Calculated properties

akimotoite (MgSiO3), pressure: 3 GPa by PET-OMAD-S (machine-learned potential) => bulk modulus 211 GPa [lab value: MgSiO3 (ilmenite, R-3) at ambient pressure: bulk modulus 212 GPa (300 K)]
NiCu2Al in F-43m by EAM (force field) => bulk modulus 110 GPa
CdO in Fm-3m by DFT-PBEsol => bulk modulus 146 GPa [lab value: bulk modulus 148 GPa (monteponite, 298 K, isothermal, K' fixed at 4)]
B2 RuTi by PET-MAD-S 1.6 (machine-learned potential) => bulk modulus 167 GPa
BaSn in Cmcm by PET-OMAD-S (machine-learned potential) => bulk modulus 26 GPa
rock-salt CaS in Fm-3m, (001) biaxial strain, ε = +1.6% by DFT-PBEsol => bulk modulus 55 GPa [lab value: CaS (Fm-3m): bulk modulus 64 GPa (high-pressure equation of state)]
K2MgI4 in I4/mmm by DFT-PBE => bulk modulus 13 GPa
Co3NiSi8 in Pm-3m by PET-OMAD-S (machine-learned potential) => bulk modulus 183 GPa